Calculated properties

Experiment gives Bi2Ga4O9 (Pbam) a volume of 12.27 Å³/atom (293 K, diffraction). r²SCANh predicts that mullite-type Bi2Ga4O9 has a mean atomic volume of 12.9 A^3/atom.

r2SCAN predicts that Ba6 Co1 Pd24 Y6 Zn8 in Pm-3m, No. 221 has a ρ_calc of 8.29 g/cc, a formation energy with respect to competing phases of 58 meV/atom, a cohesion energy of 4.05 eV per atom and an electronic density of states at the Fermi level N(EF) of 0.29 per eV per atom.